{"formula": "Al1 As4 B3", "sg": "R3m, No. 160", "xc": "LDA", "cell volume per atom [A^3/atom]": 15}
{"formula": "AgCu2Ga", "sg": "P-6m2", "case": "on the lattice of AgCu2Al", "xc": "r²SCAN", "density of states N(E) averaged over approximately EF ± 0.2 eV [states/eV per atom]": 0.205, "average vF [10⁵ m/s]": 10.51}
{"formula": "LaTaO4 (lanthanum orthotantalate)", "sg": "I41/amd, No. 141", "xc": "HSE06", "calculated lowest direct bandgap [eV]": 6.176}
{"formula": "Ga1 Nb5", "sg": "Cmmm, No. 65", "xc": "WC", "density of states N(E) averaged over approximately EF ± 0.2 eV [states/eV per atom]": 0.890}
{"formula": "3R-molybdenum(IV) selenide", "case": "-3% uniaxial strain along [11-20], other dimensions held", "experiment": "MoSe2 (monolayer, P63/mmc): highest zone-centre phonon = 355.1 cm⁻¹ (monolayer, 4 K, near-resonant Raman)", "xc": "GFN1-xTB (tight binding)", "remark": "doubtful: it relaxed to a cell whose proportions differ from the given one's by over 8%; without LO-TO splitting", "highest optical phonon frequency at Γ [cm⁻¹]": 295}
{"formula": "PtAgBi2", "sg": "P-3m1", "xc": "r²SCAN+rVV10", "density of states N(E) averaged over approximately EF ± 0.4 eV [states/eV per atom]": 0.347}
{"formula": "cubic Laves phase TiCo2", "experiment": "volume = 12.55 Å³/atom (diffraction)", "xc": "EAM (force field)", "cell volume per atom [A^3/atom]": 13}
{"formula": "As3 Mg4 Sb5", "sg": "P1, No. 1", "xc": "r²SCAN", "density ρ [g/cm^3]": 3.990, "average nearest-neighbour interatomic distance [Å]": 2.634, "a [Å]": 5.981, "unit-cell parameter b [Å]": 6.012, "cell length c [Å]": 10.77, "average distance d_avg from Sb to the 4 nearest atoms [Å]": 2.773}
{"formula": "Cs1 I1 O4", "sg": "F-43m, No. 216", "experiment": "Cs1 I1 O4 (Pnma): volume = 21.20 Å³/atom (diffraction)", "xc": "r²SCAN-L", "cell volume per atom [A^3/atom]": 24}
{"formula": "Cd4 K1 Sb3", "sg": "P4/mmm, No. 123", "xc": "MACE-MPA-0 (machine-learned potential)", "cell volume per atom [A^3/atom]": 32}
{"formula": "Al1 Hf2", "sg": "P-62m, No. 189", "xc": "LDA", "formation enthalpy [eV per atom]": -0.2}
{"formula": "Al1 Pt1 Zr1", "sg": "P-62m, No. 189", "xc": "BLYP", "calculated band gap [eV]": 0.0}
{"formula": "In1 Mg1 Zr2", "sg": "I4/mmm, No. 139", "xc": "PBEsol", "density of states N(E) averaged over approximately EF ± 0.2 eV [states/eV per atom]": 0.919, "average vF [10⁵ m/s]": 3.852, "G_Hill [GPa]": 37.40, "Young's modulus (Voigt–Reuss–Hill average) [GPa]": 98.30, "elastic tensor component C11 [GPa]": 130.1, "elastic tensor component C12 [GPa]": 62.27}
{"formula": "β-tellurium(VI) oxide", "case": "-0.8% uniaxial strain along [0001]", "experiment": "unstrained TeO3 (R-3c): volume = 11.27 Å³/atom (diffraction)", "xc": "PBEsol", "cell volume per atom [A^3/atom]": 12}
{"formula": "In2 N3 Sc1", "sg": "P-3m1, No. 164", "xc": "SevenNet-0 (machine-learned potential)", "wavenumber of the lowest-lying optical phonon at the Brillouin zone centre (negative if imaginary) [cm⁻¹]": 93.16}
{"formula": "Al2 Au1 Zr1", "sg": "P4/mmm, No. 123", "xc": "LDA (VWN)", "density of states N(E) averaged over approximately EF ± 0.2 eV [states/eV per atom]": 0.405, "average vF [10⁵ m/s]": 6.014}
{"formula": "Hg1 Mg2 Se3 Te1 Zn1", "sg": "Pmm2, No. 25", "xc": "LDA", "bulk elastic modulus [GPa]": 53}
{"formula": "Ca3InO", "sg": "Pm-3m", "xc": "r²SCAN", "room-temperature resistivity [μΩ·cm]": 37}
{"formula": "rhombohedral potassium metaniobate", "experiment": "highest zone-centre phonon = 600 cm⁻¹ (A1(TO) frequency)", "xc": "r²SCAN", "remark": "without LO-TO splitting", "highest optical phonon frequency at Γ [cm⁻¹]": 591}
{"formula": "As1 Ga1 In3 P1 Sb2", "sg": "Cm, No. 8", "case": "-1% biaxial strain in the (001) plane", "xc": "PBEsol", "remark": "without LO-TO splitting", "highest optical phonon frequency at Γ [cm⁻¹]": 335}
{"formula": "YAlF6", "sg": "Fm-3m", "xc": "PBEsol", "formation enthalpy [eV per atom]": -3.9}
{"formula": "Al3 Ga1 O6", "sg": "Pc, No. 7", "case": "-1% uniaxial strain along [010]", "xc": "PBEsol", "wavenumber of the lowest-lying optical phonon at the Brillouin zone centre (negative if imaginary) [cm⁻¹]": 165.8, "mean electronic dielectric constant ε∞": 3.728, "orientationally averaged refractive index in the long-wavelength limit": 1.931}
{"formula": "Al1 Cs2 Sc1 Te4", "sg": "C2, No. 5", "xc": "PBEsol", "cell volume per atom [A^3/atom]": 41}
{"formula": "C2 Na1 Pt1 Rb1", "sg": "P3m1, No. 156", "xc": "LDA", "calculated lowest direct bandgap [eV]": 0.576}
{"formula": "Mn1 Nb4", "sg": "I4/m, No. 87", "case": "+2% biaxial strain in the (001) plane", "xc": "r²SCAN", "a [Å]": 7.361, "cell length c [Å]": 3.115, "density ρ [g/cm^3]": 8.395, "average nearest-neighbour interatomic distance [Å]": 2.715, "shortest Nb–neighbor distance in the first coordination shell [Å]": 2.715, "d_max from Nb to its first coordination shell [Å]": 3.416}
{"formula": "Ag2NiSnS4", "sg": "Fmm2", "xc": "BEEF-vdW", "density of states N(E) averaged over approximately EF ± 0.4 eV [states/eV per atom]": 0.539, "largest single-site spin moment (m_max) [μ_B]": 1.052}
{"formula": "Pt1 Rh1 W1", "sg": "Imm2, No. 44", "xc": "HSE06", "density of states N(E) averaged over approximately EF ± 0.2 eV [states/eV per atom]": 0.421, "average vF [10⁵ m/s]": 7.825}
{"formula": "Ca2Rh3As", "sg": "R-3m", "case": "-1% biaxial strain in the (0001) plane", "xc": "HSE06", "remark": "without LO-TO splitting", "highest optical phonon frequency at Γ [cm⁻¹]": 278}
{"formula": "Bi1 Ca2 I1", "sg": "R-3m, No. 166", "xc": "PET-MAD-S 1.6 (machine-learned potential)", "remark": "without LO-TO splitting", "highest optical phonon frequency at Γ [cm⁻¹]": 199}
{"formula": "Pb4CGe3", "sg": "P3m1", "xc": "r²SCAN", "wavenumber of the lowest-lying optical phonon at the Brillouin zone centre (negative if imaginary) [cm⁻¹]": 15.49}
{"formula": "In2 Sc1 Zn1", "sg": "P4/mmm, No. 123", "xc": "PET-OMat-S (machine-learned potential)", "cell volume per atom [A^3/atom]": 21}
{"formula": "trigonal barium silicide", "sg": "P-3m1, No. 164", "case": "at 2 GPa", "experiment": "BaSi2 (P-3m1) at ambient pressure: volume = 25.20 Å³/atom (diffraction)", "xc": "PBEsol", "cell volume per atom [A^3/atom]": 24}